Calculated properties

| compound | symmetry | system | method | remark | result | lab value |
|---|---|---|---|---|---|---|
| NaTlPdF6 | R3, no. 146 | - | DFT-r2SCAN | - | largest local moment 1.39 μB; magnetization 0.00 T; energy by which FM order is favored over the best competing order -21 meV per magnetic atom | - |
| L12 NiPt3 | Pm-3m | - | DFT-r2SCAN | - | density 18.73 g/cm³; decomposition energy (negative if stable) 10 meV/atom; cohesion energy 5.51 eV/atom; D(EF) 1.30 per eV per atom | - |
| TmPt2Cd | Fm-3m | - | DFT-PBE | 4f moments left out | magnetic moment 0.00 μB/atom | - |
| NiWO4 (nickel tungstate) | I41md, no. 109 | - | r²SCAN+U | - | maximum spin polarization of the current over all directions 0.0 %; largest altermagnetic splitting between spin-up and spin-down bands 0.00 eV; avg. altermagnetic splitting ΔE_avg 0.000 eV; energy of the lowest non-altermagnetic order relative to the lowest altermagnetic order -4.8 meV per magnetic atom | - |
| YbZrF6 | Fm-3m | - | DFT-r2SCAN | - | density 3.95 g/cm³; decomposition energy (negative if stable) 30 meV/atom; cohesion energy 5.66 eV/atom | - |
| VFeIrBe | F-43m | - | DFT-r2SCAN | - | atomic volume 11.3 Å^3/atom | - |
| NaLi3N4 | Cmmm, no. 65 | - | DFT-r2SCAN | - | atomic volume 10.8 Å^3/atom | - |
| CsTlPdF6 | F-43m, no. 216 | - | DFT-HSE06 | - | calculated minimum direct band gap 2.79 eV; density 5.56 g/cm³ | - |
| RbAuBr4 (rubidium tetrabromoaurate) | P21/c, no. 14 | - | r²SCAN+rVV10 | - | density 5.12 g/cm³; decomposition energy (negative if stable) -26 meV/atom; cohesion energy 2.62 eV/atom | RbAuBr4 (phase not stated): density = 4.92 g/cm³ (pycnometry) |
| NaCuZr2S5 | C2/m, no. 12 | - | r²SCAN+rVV10 | - | formation energy -1.52 eV/atom | - |
| Na2CoOTe | Ima2, no. 46 | - | DFT-r2SCAN | - | largest local moment 2.24 μB; magnetization 0.00 T; energy by which FM order is favored over the best competing order -79 meV per magnetic atom | - |
| HfTiMn4Rh6 | C2/m, no. 12 | - | DFT-r2SCAN | - | magnetic moment 1.52 μB/atom | - |
| LaMgAgP2 | P3m1, no. 156 | - | r²SCAN+rVV10 | - | atomic volume 21.9 Å^3/atom | - |
| U2Cu3Al | P63/mmc, no. 194 | non-spin-polarized | DFT-r2SCAN | - | formation energy 0.02 eV/atom | - |
| TlVHBr2 | C2, no. 5 | - | r²SCAN+U+rVV10 | - | formation energy -0.67 eV/atom | - |
| P2I2Br2 | P-1 | - | DFT-HSE06 | - | calculated bandgap 2.47 eV | - |
| NiIr4 | I4/m | - | DFT-r2SCAN | - | largest local moment 0.70 μB; magnetization 0.20 T; Fermi-level spin polarization magnitude 23 %; energy by which FM order is favored over the best competing order 22 meV per magnetic atom | - |
| CoSn(BO3)2 | R-3, no. 148 | - | r²SCAN+rVV10 | - | formation energy -2.15 eV/atom | - |
| Cs3RbBr4 | R-3m | - | HSEsol | - | calculated minimum direct band gap 5.54 eV; density 4.47 g/cm³ | - |
| CaSn2P2 | P-3m1, no. 164 | - | DFT-r2SCAN | - | atomic volume 26.4 Å^3/atom | - |
| alpha-LiAlSiO4 | R3, no. 146 | - | DFT-HSE06 | - | calculated minimum direct band gap 7.13 eV; density 2.66 g/cm³; decomposition energy (negative if stable) -21 meV/atom | LiAlSiO4 (low eucryptite, trigonal): density = 2.67 g/cm³ (293 K) |
| NaNiZr2F11 | C2/m, no. 12 | - | r²SCAN+U | - | magnetic moment 0.00 μB/atom | - |
| TlSe-type KInS2 | - | - | DFT-r2SCAN | - | atomic volume 25.6 Å^3/atom | KInS2 (C2/c): volume = 27.91 Å³/atom (diffraction) |
| SrCuP | P63/mmc, no. 194 | - | DFT-HSE06 | - | magnetic moment 0.00 μB/atom | - |